First-principles data

| formula | space group | system | theory | result | measured |
|---|---|---|---|---|---|
| MgZnTe2 | Pna21 | - | PBEsol+D3(BJ) | calculated minimum direct band gap 2.065 eV | - |
| indium zirconium iodide (In2ZrI6) | R-3 | 2D form, N = 2 layers | HISS | calculated minimum direct band gap 2.275 eV | - |
| K2NaNbO4 | I-4 | (100) surface, 8.6 Å film | HSE06 | calculated minimum direct band gap 4.680 eV | - |
| HfTlSe2Cl | P2_1/m | - | r2SCAN+rVV10 | calculated minimum direct band gap 1.298 eV | - |
| beryllium cadmium selenide (BeCdSe2) | Pna2_1 | (100) surface, thickness t = 10.1 Å | HISS | calculated minimum direct band gap 3.312 eV | - |
| GeSiN2O | Cc | (010) surface, thickness t = 5.6 Å | PBEsol | calculated minimum direct band gap 2.038 eV | - |
| TaN | I41md | (110) surface, 13.3 Å film | HSE06 | calculated minimum direct band gap 1.008 eV | - |
| chalcopyrite GaCuSe2 | - | (110) surface, thickness t = 7.9 Å | r2SCAN | calculated minimum direct band gap 1.425 eV | bulk GaCuSe2 (chalcopyrite, I-42d): band gap 1.7 eV (direct) |
| Al2PdPt2Zr3Mg | Amm2 | (110) surface, thickness t = 3.5 Å | HSE06 | calculated minimum direct band gap 0.258 eV | - |
| ordered SnS0.2Se0.8 | I4/mmm | (100) surface, thickness t = 4.2 Å | HSE06 | calculated minimum direct band gap 1.958 eV | - |
| CdCu2SiSe3Te | Cm | (010) surface, thickness t = 8.2 Å | HSE06 | calculated minimum direct band gap 2.281 eV | - |
| SrIn2I4 | C2/m | (100) surface, 18.2 Å film | PBEsol+D3(BJ) | calculated minimum direct band gap 2.545 eV | - |
| SnSSe | C2/c | sheet, 2 layers | HISS | calculated minimum direct band gap 2.248 eV; harmonic average of the effective mass of holes over crystal directions 0.607 mₑ | - |
| Ba2NF | R-3m | - | r2SCAN | calculated minimum direct band gap 1.203 eV | - |
| high-pressure UO3 | - | - | HISS | calculated minimum direct band gap 5.064 eV | UO3 (P21): band gap 2.17 eV (experimental value quoted from Idriss) |
| cadmium oxide (CdO) | - | slab cut parallel to the (101) plane, approximately 10 Å thick | r2SCAN | calculated minimum direct band gap 1.223 eV | - |
| ordered Sn0.5Ge0.5Te | Cm | (010) surface, thickness t = 8.6 Å | r2SCAN | calculated minimum direct band gap 0.895 eV | - |
| lead selenide (Pb6Se5) | C2/m | (010) surface, thickness t = 6.3 Å | HSE06 | calculated minimum direct band gap 0.257 eV | - |
| rubidium vanadium oxide (RbVO3) | Pbcm | (010) surface, thickness t = 17.0 Å | mBEEF | calculated minimum direct band gap 3.176 eV | bulk RbVO3 (Pbcm): band gap 3.1 eV (powder, 295 K, diffuse reflectance) |
| BaScAuTe3 | P21/m | - | HSE06 | calculated minimum direct band gap 0.854 eV | - |
| ScInN2 | P3m1 | (11-20) surface, 8.9 Å film | HISS | calculated minimum direct band gap 2.506 eV | - |
| calcium titanium tungsten oxide (CaTi2WO8) | C2/m | - | PBEsol | calculated minimum direct band gap 2.236 eV | - |
| Ca3SiO4Br2 | P-1 | - | rVV10 | calculated minimum direct band gap 4.186 eV | - |
| PoBiBr | P3m1 | - | HSE06+D3(BJ) | calculated minimum direct band gap 1.179 eV; harmonic average of the effective mass of holes over crystal directions 0.816 mₑ | - |